{"compound": "In6IrO12", "space_group": "R-3, #148", "method": "DFT-r2SCAN", "maximum magnetic moment on an individual atom [Bohr magnetons]": 1.14, "magnetization [T]": 0.00, "min(E_non-FM) − EFM [meV per magnetic atom]": -5}
{"compound": "Cr2WO5", "space_group": "C2/c, #15", "method": "r²SCAN+U", "shear elastic modulus [GPa]": 95, "Young's modulus E [GPa]": 246}
{"compound": "W3RhP2", "space_group": "P21/m", "method": "r²SCAN+rVV10", "volume per atom [Å³ per atom]": 14.2}
{"compound": "CsEuMgF6", "space_group": "Imma, #74", "method": "r²SCAN+rVV10", "D_calc [g/cm^3]": 4.83, "signed distance to the hull of all other phases (positive above) [meV per atom]": 61, "cohesive energy [eV/atom]": 4.87}
{"compound": "ThGaSi", "space_group": "I4_1md, #109", "system": "compare: mixture", "method": "RPBE against the same mixture relaxed again", "RPBE energy relative to the mixture of competing phases [meV per atom]": 37}
{"compound": "TiNbO4", "space_group": "C2/m, #12", "method": "r²SCAN+U", "shear elastic modulus [GPa]": 105, "Young's modulus E [GPa]": 275}
{"compound": "LaInO3", "space_group": "P63/mmc", "measured": "LaInO3 (Pnma): volume 13.97 Å³/atom (295 K, diffraction)", "method": "DFT-HSE06", "volume per atom [Å³ per atom]": 15.6}
{"compound": "MoSe3", "space_group": "Immm, #71", "method": "r²SCAN+rVV10", "calculated band gap [eV]": 0.87}
{"compound": "RbVP2O7", "space_group": "P2_1/c, #14", "method": "r²SCAN+U", "calculated minimum vertical gap between the valence and conduction bands [eV]": 1.50}
{"compound": "DyAl2PBr6", "space_group": "Cm, #8", "method": "r²SCAN+rVV10", "D_calc [g/cm^3]": 4.30, "signed distance to the hull of all other phases (positive above) [meV per atom]": 44}
{"compound": "ZnBe2Si3N6", "space_group": "Cm, #8", "method": "r²SCAN, quasi-harmonic to first order", "mean linear thermal expansion coefficient at room temperature from r2SCAN [ppm/°C]": 4.1, "r2SCAN average linear TEC in the range 300–1000 K [ppm/°C]": 6.1, "Grüneisen γ (300 K, r²SCAN)": 1.04, "isochoric temperature derivative of pressure at room temperature from r2SCAN [MPa/K]": 2.67}
{"compound": "Zn4Te3Se", "space_group": "Pmn21", "method": "DFT-r2SCAN", "D_calc [g/cm^3]": 5.55, "signed distance to the hull of all other phases (positive above) [meV per atom]": 15, "cohesive energy [eV/atom]": 2.53}
{"compound": "ScMoSbO6", "space_group": "P21212", "method": "r²SCAN+rVV10", "D_calc [g/cm^3]": 4.96, "signed distance to the hull of all other phases (positive above) [meV per atom]": 23, "cohesive energy [eV/atom]": 5.79}
{"compound": "LiMgSc5V2N8", "space_group": "P3m1, #156", "system": "double counting: fixed, bands: r2scan, kelvin: 600", "method": "r²SCAN+DMFT at 600 K with a fixed double counting, paramagnetic", "DMFT spectral gap in the paramagnetic state [eV]": 0.0, "maximum persistent local magnetic moment along one axis in the paramagnetic state (DMFT) [Bohr magnetons]": 0.69, "largest equal-time local moment ⟨m_z²⟩^(1/2) from dynamical mean-field theory (DMFT) [Bohr magnetons]": 1.86}
{"compound": "Ag4WO5", "space_group": "P42_12, #90", "method": "DFT-r2SCAN", "D_calc [g/cm^3]": 7.69, "signed distance to the hull of all other phases (positive above) [meV per atom]": 2, "cohesive energy [eV/atom]": 4.39}
{"compound": "W9Si", "space_group": "P4/mmm, #123", "method": "DFT-r2SCAN", "D_calc [g/cm^3]": 18.00, "signed distance to the hull of all other phases (positive above) [meV per atom]": 1, "cohesive energy [eV/atom]": 7.68, "DOS(EF) [per eV per atom]": 0.34}
{"compound": "LiMnFeIrPt2", "space_group": "P4/mmm", "method": "DFT-r2SCAN", "D_calc [g/cm^3]": 13.98, "signed distance to the hull of all other phases (positive above) [meV per atom]": 209, "cohesive energy [eV/atom]": 4.98, "DOS(EF) [per eV per atom]": 0.38}
{"compound": "Mn4OF6", "space_group": "P4_2/nmc, #137", "method": "DFT-HSE06", "calculated minimum vertical gap between the valence and conduction bands [eV]": 4.00, "D_calc [g/cm^3]": 4.36, "signed distance to the hull of all other phases (positive above) [meV per atom]": 26}
{"compound": "Hf3Se", "space_group": "Cmcm, #63", "method": "DFT-r2SCAN", "volume per atom [Å³ per atom]": 20.0}
{"compound": "FeNi2 (101) surface", "space_group": "Immm, #71", "method": "DFT-r2SCAN", "surface energy γ [J m-2]": 2.19}
{"compound": "Zn3MoO5", "space_group": "P6_3/mmc, #194", "method": "DFT-r2SCAN", "maximum magnetic moment on an individual atom [Bohr magnetons]": 0.96, "magnetization [T]": 0.00, "unsigned degree of spin polarisation at EF [%]": 0.00, "min(E_non-FM) − EFM [meV per magnetic atom]": -15}
{"compound": "Ni2Sc2O5", "space_group": "C2", "method": "r²SCAN+U", "formation energy from the elements [eV/atom]": -2.61}
{"compound": "La2FeSi4", "space_group": "Amm2, #38", "system": "double counting: fixed, kelvin: 600", "method": "PBEsol+DMFT at 600 K with a fixed double counting", "magnetic-ion character at the poorer band edge in DMFT, set to 0 if gapless or if a wide band determines the gap [%]": 0.00}
{"compound": "NaScTe2 (10-14) surface", "space_group": "R-3m, #166", "method": "r²SCAN+rVV10", "valence band maximum below the vacuum level [eV]": 4.94}
{"compound": "MgTi3O6", "space_group": "Ia-3, #206", "system": "double counting: following, bands: r2scan, kelvin: 600", "method": "r²SCAN+DMFT at 600 K, paramagnetic", "DMFT spectral gap in the paramagnetic state [eV]": 0.0}
{"compound": "MgNb2RuSe6", "space_group": "P2/m, #10", "method": "r²SCAN+rVV10", "remark": "the magnetic order is undecided", "total magnetic moment per atom [μ_B/atom]": 0.01}
{"compound": "Ti3Ta2NbMn6Ge5Si", "space_group": "Amm2, #38", "system": "double counting: fixed, bands: r2scan, kelvin: 600", "method": "r²SCAN+DMFT at 600 K with a fixed double counting", "magnetic-ion character at the poorer band edge in DMFT, set to 0 if gapless or if a wide band determines the gap [%]": 0.00}
{"compound": "wurtzite BeO", "space_group": "P6_3mc, #186", "method": "DFT-r2SCAN", "average sound velocity vm [km s⁻¹]": 8.19, "max. P-wave velocity VP over all directions [km s⁻¹]": 12.86, "lowest elastic wave velocity along any direction [km s⁻¹]": 7.00, "polycrystalline acoustic impedance [MRayl]": 36.9, "Cahill's glass limit of the phonon thermal conductivity at room temperature [W/mK]": 1.95}
{"compound": "Be3WMo2N6", "space_group": "P3m1", "method": "derived from r²SCAN and from AFQMC on cohesion (with the RPA's size correction)", "AFQMC cohesive energy density [eV/Å³]": 0.683}
{"compound": "ZnTi2GeS6", "space_group": "Pnma, #62", "method": "r²SCAN+rVV10", "volume per atom [Å³ per atom]": 19.8}
{"compound": "In2WO3", "space_group": "P-1", "method": "DFT-r2SCAN", "volume per atom [Å³ per atom]": 17.2}
{"compound": "Cs2Fe2HfO3(PO4)2", "space_group": "R3, #146", "method": "DFT-HSE06", "calculated band gap [eV]": 1.93}